DFT results

We ran PET-MAD-S 1.6 (machine-learned potential) on BiAlCsH in P3m1, No. 156 and found that its elastic constant C44 is 14.67 GPa, its Poisson's ratio (Hill average) is 0.238, its longitudinal speed of sound in a polycrystal is 2.991 km/s, its transverse speed of sound in a polycrystal is 1.754 km/s and its elastic Debye temperature is 185.8 K. We ran PBEsol on Pt2IrMn in P4/mmm, No. 123 (remark: not the ground state) and found that its elastic constant C44 is 169.2 GPa, its Poisson's ratio (Hill average) is 0.281, its longitudinal speed of sound in a polycrystal is 4.989 km/s, its transverse speed of sound in a polycrystal is 2.754 km/s and its elastic Debye temperature is 377.8 K. We ran MACE-MPA-0 (machine-learned potential) on Co3Mo2Nb in P-6m2, No. 187 and found that its elastic constant C44 is 28.25 GPa, its highest zone-centre vibration of the computed cell is 233.2 cm⁻¹, its Poisson's ratio (Hill average) is 0.412, its longitudinal speed of sound in a polycrystal is 5.271 km/s, its transverse speed of sound in a polycrystal is 2.043 km/s and its elastic Debye temperature is 288.9 K. When 2H-GaP is calculated with r²SCAN, the elastic constant C44 is 47.58 GPa, the Poisson's ratio (Hill average) is 0.231, the Vickers hardness (empirical estimate) is 8.778 GPa, the longitudinal speed of sound in a polycrystal is 6.340 km/s, the transverse speed of sound in a polycrystal is 3.750 km/s and the elastic Debye temperature is 453.9 K. As measured, GaP (F-43m) has a Poisson's ratio of 0.305 (298 K), a longitudinal speed of sound of 6.32 km/s (298 K) and a transverse speed of sound of 3.75 km/s. As measured, GaP (zinc-blende, F-43m) has a Knoop hardness of 950 kgf/mm², or 9.32 GPa. As measured, GaP (zincblende, F-43m) has a Debye temperature of 456 K. When Ir2CoNi in I-4m2 is calculated with PET-OMat-S (machine-learned potential), the elastic constant C44 is 159.5 GPa, the Poisson's ratio (Hill average) is 0.274, the longitudinal speed of sound in a polycrystal is 4.976 km/s, the transverse speed of sound in a polycrystal is 2.775 km/s and the elastic Debye temperature is 394.9 K. When Mg4RhNiAuAg in R-3m (2 + 2 superlattice) is calculated with PET-OMat-S (machine-learned potential), the elastic constant C44 is 21.92 GPa, the Poisson's ratio (Hill average) is 0.379, the longitudinal speed of sound in a polycrystal is 4.005 km/s, the transverse speed of sound in a polycrystal is 1.769 km/s and the elastic Debye temperature is 234.1 K. When Bi2O3 in P-3m1, No. 164 is calculated with PBEsol, the elastic constant C44 is 51.19 GPa, the Poisson's ratio (Hill average) is 0.371, the longitudinal speed of sound in a polycrystal is 4.129 km/s, the transverse speed of sound in a polycrystal is 1.869 km/s and the elastic Debye temperature is 253.5 K. Experiment gives Bi2O3 (α, P21/c) a Debye temperature of 316 K. When Au4In4BiSb in P-3m1 (1 + 1 superlattice) is calculated with PET-MAD-S 1.6 (machine-learned potential), the elastic constant C44 is 12.86 GPa, the Poisson's ratio (Hill average) is 0.426, the longitudinal speed of sound in a polycrystal is 2.734 km/s, the transverse speed of sound in a polycrystal is 0.980 km/s and the elastic Debye temperature is 114.4 K. We ran MACE-MPA-0 (machine-learned potential) on RuNb5Si2 in P-4m2, No. 115 and found that its elastic constant C44 is 64.99 GPa, its highest zone-centre vibration of the computed cell is 308.8 cm⁻¹, its Poisson's ratio (Hill average) is 0.318, its longitudinal speed of sound in a polycrystal is 6.346 km/s, its transverse speed of sound in a polycrystal is 3.277 km/s and its elastic Debye temperature is 432.0 K. We ran rVV10 on 3R-WSe2 in R3m, No. 160 and found that its elastic constant C44 is 13.75 GPa and its Poisson's ratio (Hill average) is 0.238. When Pt2TiSc3 in P4/mmm, No. 123 is calculated with MACE-MPA-0 (machine-learned potential), the elastic constant C44 is 46.38 GPa, the highest zone-centre vibration of the computed cell is 237.1 cm⁻¹, the Poisson's ratio (Hill average) is 0.347, the longitudinal speed of sound in a polycrystal is 4.282 km/s, the transverse speed of sound in a polycrystal is 2.071 km/s and the elastic Debye temperature is 262.2 K. We ran PET-MAD-S 1.6 (machine-learned potential) on AuAgKFrTe2 in P-3m1, No. 164 (2/2 superlattice) and found that its elastic constant C44 is 9.88 GPa, its Poisson's ratio (Hill average) is 0.286, its longitudinal speed of sound in a polycrystal is 2.603 km/s, its transverse speed of sound in a polycrystal is 1.425 km/s and its elastic Debye temperature is 144.5 K. When Au4Ni2RuFe in P4mm, No. 99 (1/1 superlattice) is calculated with PET-OMat-S (machine-learned potential), the elastic constant C44 is 39.72 GPa, the Poisson's ratio (Hill average) is 0.385, the longitudinal speed of sound in a polycrystal is 3.748 km/s, the transverse speed of sound in a polycrystal is 1.620 km/s and the elastic Debye temperature is 221.4 K. When CuCoLaSi2 in P4/nmm, No. 129 is calculated with PET-OMat-S (machine-learned potential), the elastic constant C44 is 72.89 GPa, the highest zone-centre vibration of the computed cell is 309.1 cm⁻¹, the Poisson's ratio (Hill average) is 0.306, the longitudinal speed of sound in a polycrystal is 5.280 km/s, the transverse speed of sound in a polycrystal is 2.790 km/s and the elastic Debye temperature is 364.4 K. When AlAgPd2 in P4/mmm, No. 123 is calculated with SevenNet-l3i5 (machine-learned potential), the elastic constant C44 is 40.71 GPa, the highest zone-centre vibration of the computed cell is 361.8 cm⁻¹, the Poisson's ratio (Hill average) is 0.382, the longitudinal speed of sound in a polycrystal is 4.659 km/s, the transverse speed of sound in a polycrystal is 2.036 km/s and the elastic Debye temperature is 272.7 K. We ran PET-OMAD-S (machine-learned potential) on stannite CdCu2GeS4 and found that its elastic constant C44 is 37.26 GPa, its highest zone-centre vibration of the computed cell is 366.0 cm⁻¹, its Poisson's ratio (Hill average) is 0.343, its longitudinal speed of sound in a polycrystal is 4.884 km/s, its transverse speed of sound in a polycrystal is 2.386 km/s and its elastic Debye temperature is 297.3 K. When BiGaInAs in P-4m2, No. 115 (2/2 superlattice) is calculated with PET-MAD-S 1.6 (machine-learned potential), the elastic constant C44 is 33.51 GPa, the Poisson's ratio (Hill average) is 0.278, the longitudinal speed of sound in a polycrystal is 3.502 km/s, the transverse speed of sound in a polycrystal is 1.941 km/s and the elastic Debye temperature is 206.9 K. We ran PET-OMat-S (machine-learned potential) on SnCrVC in P-3m1, No. 164 and found that its elastic constant C44 is 61.70 GPa, its highest zone-centre vibration of the computed cell is 638.7 cm⁻¹, its Poisson's ratio (Hill average) is 0.281, its longitudinal speed of sound in a polycrystal is 5.318 km/s, its transverse speed of sound in a polycrystal is 2.933 km/s and its elastic Debye temperature is 410.6 K. We ran PET-OMat-S (machine-learned potential) on GaWNb in I4mm, No. 107 and found that its elastic constant C44 is 90.01 GPa, its highest zone-centre vibration of the computed cell is 239.2 cm⁻¹, its Poisson's ratio (Hill average) is 0.291, its longitudinal speed of sound in a polycrystal is 5.163 km/s, its transverse speed of sound in a polycrystal is 2.802 km/s and its elastic Debye temperature is 364.7 K. When wurtzite GaAs in P6_3mc, No. 186 is calculated with PBEsol, the elastic constant C44 is 34.57 GPa, the Poisson's ratio (Hill average) is 0.245, the Vickers hardness (empirical estimate) is 6.460 GPa, the longitudinal speed of sound in a polycrystal is 4.892 km/s, the transverse speed of sound in a polycrystal is 2.841 km/s and the elastic Debye temperature is 331.7 K. In experiments on GaAs (F-43m), the Poisson's ratio is 0.25, the microindentation hardness is 721 kgf/mm², the longitudinal speed of sound is 5.24 km/s, the transverse speed of sound is 3.35 km/s (300 K) and the Debye temperature is 345 K (calorimetric, low-temperature T^3 limit of the heat capacity). When V2TaTiGe2 in P4mm, No. 99 is calculated with PET-OMat-S (machine-learned potential), the elastic constant C44 is 84.28 GPa and the Poisson's ratio (Hill average) is 0.351. When Al2NbTi in P4/mmm, No. 123 (2/2 superlattice) is calculated with r²SCAN, the elastic constant C44 is 120.0 GPa. When ZnFrAs in P-6m2, No. 187 is calculated with HSE12s, the elastic constant C44 is 12.27 GPa, the Poisson's ratio (Hill average) is 0.230, the longitudinal speed of sound in a polycrystal is 3.062 km/s, the transverse speed of sound in a polycrystal is 1.813 km/s and the elastic Debye temperature is 187.9 K. When Nb2LaSi2C in P4/mmm, No. 123 is calculated with MACE-MPA-0 (machine-learned potential), the elastic constant C44 is 69.15 GPa, the highest zone-centre vibration of the computed cell is 459.1 cm⁻¹, the Poisson's ratio (Hill average) is 0.287, the longitudinal speed of sound in a polycrystal is 6.377 km/s, the transverse speed of sound in a polycrystal is 3.486 km/s and the elastic Debye temperature is 444.3 K. When SnCu2Hf2SiP2 in P-4m2, No. 115 is calculated with PET-MAD-S 1.6 (machine-learned potential), the elastic constant C44 is 67.39 GPa, the Poisson's ratio (Hill average) is 0.262, the longitudinal speed of sound in a polycrystal is 5.027 km/s, the transverse speed of sound in a polycrystal is 2.856 km/s and the elastic Debye temperature is 375.2 K. We ran PET-MAD-S 1.6+D3(BJ) (machine-learned potential) on KCuC2 in P4/mmm and found that its elastic constant C44 is 1.80 GPa, its highest zone-centre vibration of the computed cell is 1947 cm⁻¹ and its Poisson's ratio (Hill average) is 0.289. When zincite (ZnO) is calculated with PBEsol, the elastic constant C44 is 36.10 GPa, the Poisson's ratio (Hill average) is 0.372, the longitudinal speed of sound in a polycrystal is 5.886 km/s, the transverse speed of sound in a polycrystal is 2.654 km/s and the elastic Debye temperature is 391.6 K. Measurements on it find a C44 of 42.47 GPa (single crystal, 300 K), a Poisson's ratio of 0.358 (hexagonal, polycrystal, 293 K), a longitudinal speed of sound of 6.33 km/s, a transverse speed of sound of 2.86 km/s (298 K) and a Debye temperature of 416 K (wurtzite, extrapolated to 0 K). When CdPbSTe in R3m, No. 160 is calculated with PET-OMAD-S (machine-learned potential), the elastic constant C44 is 11.39 GPa, the highest zone-centre vibration of the computed cell is 219.5 cm⁻¹, the Poisson's ratio (Hill average) is 0.358, the longitudinal speed of sound in a polycrystal is 2.123 km/s, the transverse speed of sound in a polycrystal is 0.999 km/s and the elastic Debye temperature is 105.5 K. When CuNiNa2As2 in P-6m2, No. 187 is calculated with SevenNet-l3i5 (machine-learned potential), the elastic constant C44 is 10.09 GPa, the Poisson's ratio (Hill average) is 0.363, the longitudinal speed of sound in a polycrystal is 3.779 km/s, the transverse speed of sound in a polycrystal is 1.752 km/s and the elastic Debye temperature is 216.8 K. We ran SevenNet-0 (machine-learned potential) on IrRu2Hf3 in P4/mmm, No. 123 and found that its elastic constant C44 is 33.06 GPa, its Poisson's ratio (Hill average) is 0.455, its longitudinal speed of sound in a polycrystal is 3.893 km/s, its transverse speed of sound in a polycrystal is 1.123 km/s and its elastic Debye temperature is 147.2 K. When CaSn2Se3 in P-3m1 is calculated with PBEsol, the elastic constant C44 is 46.18 GPa, the Poisson's ratio (Hill average) is 0.264, the longitudinal speed of sound in a polycrystal is 4.193 km/s, the transverse speed of sound in a polycrystal is 2.375 km/s and the elastic Debye temperature is 264.0 K. We ran PET-OMat-S (machine-learned potential) on GaInFe4 in P-3m1, No. 164 (1/1 superlattice) and found that its elastic constant C44 is 52.64 GPa, its Poisson's ratio (Hill average) is 0.322, its longitudinal speed of sound in a polycrystal is 4.864 km/s, its transverse speed of sound in a polycrystal is 2.494 km/s and its elastic Debye temperature is 347.6 K.